DFT results

Formula; Symmetry; Case; Method; Remark; Result; experimental value
trigonal AlAsInP; P3m1, trigonal; -; r2SCAN; -; "a 4.071 Å; cell length c 6.747 Å; mass per unit volume 4.248 g/cm³; mean NN distance 2.478 Å"; -
triclinic C8H6N2O2S4; P-1, triclinic; -; r2SCAN+D3(BJ); -; "a 4.741 Å; unit-cell edge length b 5.463 Å; cell length c 10.58 Å; mass per unit volume 1.796 g/cm³; mean NN distance 1.294 Å"; a = 4.733, b = 5.627, c = 10.879 Å (single crystal, 298 K, single-crystal X-ray diffraction, on the paper's own axes)
rhombohedral Cd3HgS4; R3m, rhombohedral; -; r2SCAN; -; "a 4.172 Å; cell length c 40.81 Å; mass per unit volume 5.395 g/cm³; mean NN distance 2.551 Å; distance from mercury to the closest atom in its first coordination shell 2.565 Å; longest center-to-vertex distance in the Hg coordination polyhedron 2.567 Å"; -
RbCdInI4Br2; C2; +0.75% biaxial strain in the (001) plane; HSE06; -; "a 7.378 Å; unit-cell edge length b 13.28 Å; cell length c 8.021 Å; mass per unit volume 4.154 g/cm³; mean NN distance 2.905 Å; distance from iodine to the closest atom in its first coordination shell 2.917 Å"; -
tetragonal NbSe4Y; I41/a, tetragonal; -; HSE06; -; "a 6.557 Å; cell length c 14.62 Å; mass per unit volume 5.259 g/cm³; mean NN distance 2.498 Å; distance from niobium to the closest atom in its first coordination shell 2.408 Å; longest center-to-vertex distance in the Nb coordination polyhedron 2.408 Å"; -
tetragonal MnRbSb; P4/nmm, tetragonal; -; PBEsol; -; "a 4.565 Å; cell length c 8.561 Å; mass per unit volume 4.879 g/cm³; mean NN distance 3.000 Å"; a = 4.717 Å (powder, 9.9 K, neutron diffraction)
trigonal Ge4Ir; P3121, trigonal; -; r2SCAN; -; "a 6.233 Å; cell length c 7.804 Å; mass per unit volume 9.159 g/cm³; mean NN distance 2.552 Å"; a = 6.209, c = 7.779 Å (single crystal, 300 K, X-ray diffraction)
tetragonal Mn2Pd5Sb; I4/mmm, tetragonal; -; r2SCAN; -; "a 4.010 Å; cell length c 15.40 Å; mass per unit volume 10.24 g/cm³; mean NN distance 2.718 Å"; -
tetragonal Ir5Sc4Y; P4/mmm, tetragonal; under biaxial strain of +0.8% in the (001) plane; r2SCAN; doubtful: the k-mesh, or the interpolation on it, may be too coarse; "a 3.204 Å; cell length c 16.99 Å; distance from yttrium to the closest atom in its first coordination shell 2.976 Å; longest center-to-vertex distance in the Y coordination polyhedron 3.524 Å; lattice strain Δd/d_0 of the (001) planes -0.498 %"; -
tetragonal Cs2F5KOSn; I4mm, tetragonal; -; HSE06; -; "a 6.576 Å; cell length c 9.339 Å; mass per unit volume 4.396 g/cm³; mean NN distance 2.300 Å; distance from tin to the closest atom in its first coordination shell 1.896 Å; longest center-to-vertex distance in the Sn coordination polyhedron 2.050 Å"; -
orthorhombic O4Sn3Zn; Amm2, orthorhombic; -; r2SCAN+rVV10; -; "a 3.872 Å; unit-cell edge length b 7.416 Å; cell length c 9.506 Å; mass per unit volume 5.908 g/cm³; mean NN distance 2.089 Å"; -
NbAu2; P6/mmm; -; r2SCAN; -; "a 4.661 Å; cell length c 2.748 Å; mass per unit volume 15.64 g/cm³; mean NN distance 2.710 Å; distance from gold to the closest atom in its first coordination shell 2.691 Å; longest center-to-vertex distance in the Au coordination polyhedron 3.022 Å"; a = 4.61, c = 2.72 Å (diffraction)
tetragonal Ag2CoS4Sn; I-4, tetragonal; under biaxial strain of -0.5% in the (001) plane; r2SCAN; -; "a 5.737 Å; cell length c 10.92 Å; mass per unit volume 4.818 g/cm³; mean NN distance 2.363 Å; distance from cobalt to the closest atom in its first coordination shell 2.277 Å; longest center-to-vertex distance in the Co coordination polyhedron 2.277 Å"; -
Y2Ni4AlGe3; P-4m2; -; r2SCAN; -; "a 3.996 Å; cell length c 9.860 Å; mass per unit volume 6.934 g/cm³; mean NN distance 2.496 Å; distance from yttrium to the closest atom in its first coordination shell 3.055 Å; longest center-to-vertex distance in the Y coordination polyhedron 3.192 Å"; -
trigonal AsIn6P4Sb; P3m1, trigonal; at p = 6 GPa; r2SCAN; -; "a 4.143 Å; cell length c 20.57 Å; mass per unit volume 5.482 g/cm³; mean NN distance 2.528 Å; distance from indium to the closest atom in its first coordination shell 2.500 Å; longest center-to-vertex distance in the In coordination polyhedron 2.741 Å"; -
monoclinic N2OTaY; P21/c, monoclinic; -; PBEsol; -; "a 5.585 Å; unit-cell edge length b 5.592 Å; cell length c 7.858 Å; mass per unit volume 8.494 g/cm³; mean NN distance 2.073 Å; β (conventional cell) 90.06 degrees"; -